Simulation summary

Formula, Space group, System, Method, Remark, Average volume per atom [Å^3/atom], experiment
orthorhombic calcium magnesium lanthanum oxide (CaMgLa2O5), #71, -, PBEsol, -, 15, -
SrBi2SnO6, R3, -0.8% biaxial strain in the (10-10) plane, PBEsol, -, 15, -
PbCd4Se5, Imm2, -, HSE06, -, 31, -
rhombohedral titanium zinc nitride (Ti2ZnN), #166, -, r²SCAN, -, 13, -
monoclinic hafnium gallium fluoride (HfGa2F8), #12, -, r²SCAN, -, 14, -
trigonal tungsten molybdenum tin selenide (WMo2SnSe8), #156, -, rVV10, -, 23, -
tetragonal Au2AsBi, #122, -, PBEsol, -, 24, -
YPt2Ni, P4/mmm, -, BEEF-vdW, -, 17, -
Ta2Se, P4/nmm, -2% biaxial strain in the (001) plane, r2SCAN+D3(BJ), -, 18, unstrained Ta2Se (P4/nmm): volume = 18.67 Å³/atom (diffraction)
tetragonal Cu4Zn3 intermetallic, #139, -, PBEsol, -, 12, -
Ru2NiSnSi2, P4/mmm, -, PBEsol, -, 13, -
monoclinic CaGe2O5, -, at 8 GPa, rigid-ion Morse (force field), -, 11, CaGe2O5 (P1) at ambient pressure: volume = 11.28 Å³/atom (diffraction)
orthorhombic MnGeSb2O8, #65, -, r2SCAN+rVV10, not the ground state, 11, -
trigonal scandium bismuth oxide (ScBiO3), #164, -, PBEsol, -, 13, ScBiO3 (C2): volume = 13.73 Å³/atom (diffraction)
orthorhombic AgCu4CoSn2 intermetallic, #25, (010) plane strained biaxially by +1%, optPBE-vdW, -, 16, -
NbW6, C2/m, -, GFN1-xTB (tight binding), -, 17, -